Computed values

Calculations on Ta in Im-3m with r²SCAN yield a volume of 18.1 Å³ per atom. Measurements on it find a volume of 18.06 Å³/atom (diffraction).
With PBEsol, we obtain for CaTaBiO6 in F-43m a volume of 14.3 Å³ per atom.
Calculations on ordered Si0.5Ge0.5 in #11 (under biaxial strain of -1% in the (001) plane) with PBE yield a volume of 21.7 Å³ per atom.
Calculations on CuGaO2 in #107 with PBE+D3(BJ) yield a volume of 13.0 Å³ per atom. In experiments on CuGaO2 (R-3m), the volume is 11.32 Å³/atom (diffraction).
Calculations on TiTaNbN3 in C2/c with PBE yield a volume of 10.4 Å³ per atom.
With optB88-vdW, we obtain for cubic BaZrO3 in Pm-3m (+1% biaxial strain in the (111) plane) a volume of 15.4 Å³ per atom. Measurements on unstrained BaZrO3 (Pm-3m) find a volume of 14.73 Å³/atom (diffraction).
With PBEsol, we obtain for tetragonal BaTiO3 in #99 (under biaxial strain of -0.75% in the (100) plane) a volume of 12.6 Å³ per atom. Measurements on unstrained BaTiO3 (P4mm) find a volume of 12.85 Å³/atom (diffraction).
Calculations on CaF2-type CoSi2 with PBE yield a volume of 12.9 Å³ per atom. As measured, it has a volume of 12.87 Å³/atom (diffraction).
With MACE-MPA-0 (machine-learned potential), we obtain for IrNi3Si8 in P4/mmm a volume of 14.0 Å³ per atom.
Calculations on Mn17Ag3Sn3Sb3 in #157 with PBE yield a volume of 15.8 Å³ per atom.
With LDA, we obtain for Ag2PbAsI in P3m1 a volume of 25.7 Å³ per atom.
With PET-OMat-S (machine-learned potential), we obtain for SnSi7C5Ge3 in #6 a volume of 14.4 Å³ per atom.
With PBE+D3(BJ), we obtain for WMo2ReS8 in P-6m2 a volume of 17.2 Å³ per atom.
With PET-OMat-S (machine-learned potential), we obtain for LaGa2 in #191 (under biaxial strain of +0.5% in the (0001) plane) a volume of 24.3 Å³ per atom. In experiments on unstrained LaGa2 (P6/mmm), the volume is 23.79 Å³/atom (diffraction).
With r²SCAN, we obtain for Ti5TaAl2C4 in P3m1 (-1.2% biaxial strain in the (0001) plane) a volume of 12.5 Å³ per atom.
Calculations on InLiO in #123 (under biaxial strain of +1.5% in the (110) plane) with rSCAN yield a volume of 13.4 Å³ per atom.
Calculations on PbCl2-type SnCl2 (under biaxial strain of +4.5% in the (100) plane) with rev-vdW-DF2 yield a volume of 27.2 Å³ per atom. In the lab, unstrained SnCl2 (Pnma) shows a volume of 26.49 Å³/atom (diffraction).
With PBEsol, we obtain for rock-salt CdS in #225 (rock-salt (B1) input geometry) a volume of 19.7 Å³ per atom. When CdS (F-43m) is measured, the volume is 24.81 Å³/atom (diffraction).
With PET-OMat-S+D3(BJ) (machine-learned potential), we obtain for HfPtS4 in #10 (under biaxial strain of +2.4% in the (100) plane) a volume of 20.3 Å³ per atom.
With SevenNet-l3i5 (machine-learned potential), we obtain for NdZn2Si2 in #139 (under an applied pressure of 8 GPa) a volume of 17.0 Å³ per atom.
With PBEsol, we obtain for Hg2MgSe2Te in Immm a volume of 23.8 Å³ per atom.
With r²SCAN, we obtain for proustite (Ag3AsS3) a volume of 21.7 Å³ per atom. In experiments on it, the volume is 20.98 Å³/atom (diffraction).
Calculations on HfSi4C5 in #156 with r²SCAN yield a volume of 11.4 Å³ per atom.
Calculations on GeSi2N4 in Pm (-2% uniaxial strain along [010]) with PET-OMAD-S (machine-learned potential) yield a volume of 11.0 Å³ per atom.
With r²SCAN, we obtain for ordered GaP0.5As0.5 in #6 a volume of 21.5 Å³ per atom.
Calculations on KCuMoN2 in P-4m2 with vdW-DF2 yield a volume of 17.8 Å³ per atom.
Calculations on Sr2CaTeO6 in #12 with SevenNet-0+D3(BJ) (machine-learned potential) yield a volume of 14.1 Å³ per atom. Experiment gives Sr2CaTeO6 (P21/c) a volume of 13.91 Å³/atom (diffraction).
Calculations on Ta2MoOs in #225 (under biaxial strain of -1.5% in the (001) plane) with PBEsol yield a volume of 15.6 Å³ per atom.
Calculations on ScInGaAlO6 in #146 (under biaxial strain of -3% in the (0001) plane) with MACE-MPA-0 (machine-learned potential) yield a volume of 10.5 Å³ per atom.
With MACE-MPA-0+D3(BJ) (machine-learned potential), we obtain for BiSbSe3 in R3m (-0.5% uniaxial strain along [11-20]) a volume of 27.3 Å³ per atom.
Calculations on Ti3Hf2Nb3Si8 in #25 with PBE yield a volume of 15.9 Å³ per atom.
With PET-OMat-S (machine-learned potential), we obtain for TaNb3As2P2 in #8 a volume of 16.9 Å³ per atom.